Computed values

[MACE-MPA-0 (machine-learned potential)] NiAs-type MnSb (space group P6₃/mmc): volume = 20 Å³ per atom [experiment: volume 21.26 Å³/atom (diffraction)]
[PBEsol] PtAgCuAl (space group Pmmm), +0.5% uniaxial strain along [010]: density of states within about 0.2 eV of the Fermi level = 0.371 states/eV per atom, mean Fermi velocity = 7.073 10⁵ m/s, energy relative to the unstrained cell = 0.028 meV/atom, uniaxial stress, positive in tension = 0.315 GPa
[PET-OMat-S+D3(BJ) (machine-learned potential)] orthorhombic ordered W₀.₇₅Mo₀.₂₅S₂ (space group Imm2), biaxially strained by -1% in the (010) plane: energy relative to the unstrained cell = 2.962 meV/atom, mean in-plane stress, positive in tension = -2.752 GPa
[rev-vdW-DF2] tetragonal Cd₂PtZn (space group P4/mmm), -3.6% biaxial strain in (001), no Poisson relaxation: density of states within about 0.2 eV of the Fermi level = 0.327 states/eV per atom, mean Fermi velocity = 9.839 10⁵ m/s
[PBEsol] triclinic Ag₄TeO₅ (space group P1̄): volume = 14 Å³ per atom
[PBE] tetragonal Sr₂ZrPbO₆ (space group P4/mmm): lowest optical phonon at the zone centre (negative if imaginary) = -172.1 cm⁻¹, mean electronic relative permittivity = 4.977, long-wavelength refractive index (mean over directions) = 2.231
[GW (G0W0 from PBE)] rutile (TiO₂): theoretical band gap = 3.2 eV [experiment: band gap 3.02 eV (rutile, direct)]
[r²SCAN] trigonal Ti₄V₂CN (space group P3̄m1): energy of formation = -0.7 eV per atom
[PET-OMat-S (machine-learned potential)] cubic NiSi (space group F4̄3m), P = 12 GPa (remark: without LO-TO splitting): top optical phonon = 419 cm⁻¹ [experiment: NiSi (Pnma): highest zone-centre phonon 398 cm⁻¹ (film, Raman scattering at room temperature)]
[PET-OMat-S (machine-learned potential)] orthorhombic In₆Ga₂Te₇S (space group Amm2), +2% [100] uniaxial strain: volume = 32 Å³ per atom
[PBEsol] tetragonal ordered MgS₀.₅Se₀.₅ (space group P4̄m2), -1.6% [001] uniaxial strain: lowest optical phonon at the zone centre (negative if imaginary) = 97.83 cm⁻¹, mean electronic relative permittivity = 4.440, long-wavelength refractive index (mean over directions) = 2.107, birefringence (extraordinary less ordinary index) = 0.000
[PBEsol] LuWAs3 (space group R-3c), at 8 GPa: lattice constant a = 7.106 Å, lattice constant c = 13.24 Å, density = 10.04 g/cm³, mean distance to the nearest neighbour = 2.521 Å, shortest distance from As to its first shell of neighbours = 2.462 Å, longest distance from As to its first shell of neighbours = 2.754 Å